Calculated properties

## CuLa₂SbSe₅ [No. 62]
r²SCAN+rVV10 results
bulk modulus: 57 GPa

## chalcopyrite MgSiN2 [I-42d]
r²SCAN+rVV10 results
bulk modulus: 190 GPa
lab value: MgSiN2 (Pna21): bulk modulus = 184 GPa (powder)